Calculated properties

SCAN predicts that Ag2 Mg1 O4 Si1 [I-4] (P = 4 GPa) has a volume per atom of 12.5 Å³/atom. r²SCAN gives chalcopyrite cadmium germanium diarsenide [I-42d] (+0.75% isotropic strain within the (110) plane) a volume per atom of 25.6 Å³/atom. GGA-PBEsol predicts that P4 S1 Sc5 [I4/mmm] (P = 3 GPa) has a volume per atom of 17.4 Å³/atom. GGA-PBEsol gives wurtzite-derived Mg2PN3 (-1.2% strain applied along the [010] axis) a volume per atom of 10.8 Å³/atom. Experiment gives unstrained Mg2PN3 (Cmc21) a volume of 10.87 Å³/atom (diffraction). PET-MAD-S 1.6+D3(BJ) (machine-learned potential) gives Mg14Si5O24 [Pbam] a volume per atom of 9.6 Å³/atom. Experiment gives Mg14Si5O24 (Pbam) a volume of 9.72 Å³/atom (diffraction). BEEF-vdW gives Hf2PdP [Cmcm] a volume per atom of 18.8 Å³/atom. rVV10 gives C5H4Br2OS2 [C2/c] (P = 3 GPa) a volume per atom of 12.9 Å³/atom. Experiment gives C5H4Br2OS2 (C2/c) at ambient pressure a volume of 15.00 Å³/atom (100 K, diffraction). GGA-PBEsol gives Cu2 Hg1 S1 Si1 Te3 [Cm] a volume per atom of 25.0 Å³/atom. GGA-PBEsol predicts that Co3 Fe2 Mn1 [C2/m] has a volume per atom of 11.0 Å³/atom. HSE gives HfZr2Pt4Sb4 [I-42m] a volume per atom of 22.8 Å³/atom. GGA-PBEsol predicts that CrPt6Cu [Fm-3m] (at 2 GPa) has a volume per atom of 14.1 Å³/atom. r2SCAN+rVV10 gives Hf1 Se2 Te2 Zr1 [P2/m] a volume per atom of 28.4 Å³/atom. r²SCAN gives ordered Hf0.5Ti2.5Sn2 [P4/m] (-0.75% isotropic strain within the (001) plane) a volume per atom of 19.7 Å³/atom. MACE-MPA-0 (machine-learned potential) predicts that Cr1 H6 Li1 Rb2 [P-3m1] has a volume per atom of 15.2 Å³/atom. GGA-PBEsol gives BeHg2Te3 [Cmc21] a volume per atom of 29.6 Å³/atom. LDA predicts that C40 titanium disilicide has a volume per atom of 13.5 Å³/atom. Measurements on TiSi2 (Fddd) find a volume of 14.14 Å³/atom (diffraction). GGA-PBEsol predicts that Al1 As2 In4 N3 [Cm] (+1% strain applied along the [010] axis) has a volume per atom of 18.4 Å³/atom. MACE-MPA-0 (machine-learned potential) gives Gd3SbO7 [Cmcm] a volume per atom of 14.0 Å³/atom. GGA-PBEsol gives ordered Mg0.75Cd0.25F2 [Cmmm] (-1.5% isotropic strain within the (100) plane) a volume per atom of 11.7 Å³/atom. GGA-PBEsol gives Li8 Pd1 [I4/mmm] a volume per atom of 17.1 Å³/atom. PET-OMAD-S+D3(BJ) (machine-learned potential) gives Al1 Fe2 Ga1 H12 K2 [C2] (+1.5% isotropic strain within the (001) plane) a volume per atom of 9.9 Å³/atom. r2SCAN+rVV10 predicts that tantalum(IV) telluride (TaTe2) [P63/mmc] has a volume per atom of 27.3 Å³/atom. When TaTe2 (C2/m) is measured, the volume is 26.32 Å³/atom (diffraction). GGA-PBEsol gives A-type lanthanum(III) oxide (+2% strain applied along the [11-20] axis) a volume per atom of 16.0 Å³/atom. Measurements on unstrained La2O3 (Ia-3) find a volume of 18.62 Å³/atom (diffraction). GGA-PBEsol predicts that FeCoPtNi [Pmmm] (+1.5% uniaxial strain along [010]) has a volume per atom of 12.0 Å³/atom. GGA-PBEsol gives Fe1 Si2 Ti2 [C2/m] (-1% isotropic strain within the (001) plane) a volume per atom of 13.5 Å³/atom. rev-vdW-DF2 predicts that Mo2 Se2 Te4 V1 [P3m1] (+1% isotropic strain within the (0001) plane) has a volume per atom of 24.6 Å³/atom. GGA-PBEsol predicts that Nb1 O6 Sr2 Ti1 [C2/m] has a volume per atom of 12.3 Å³/atom. PET-MAD-S 1.6 (machine-learned potential) predicts that C4 Ta1 W1 Zr2 [R-3m] has a volume per atom of 11.8 Å³/atom. LDA gives Pb2 Sr1 Te3 [P-3m1] a volume per atom of 33.7 Å³/atom. r2SCAN+D3(BJ) gives Hf2 S2 Se4 V1 [P-3m1] (+1.6% strain applied along the [0001] axis) a volume per atom of 23.0 Å³/atom. r²SCAN gives C2 Nb1 Si1 [P3m1] a volume per atom of 12.3 Å³/atom. HSE gives Co2 Fe6 Mn1 Ni1 [P4mm] (remark: doubtful: the cell isn't fully relaxed) a volume per atom of 12.0 Å³/atom.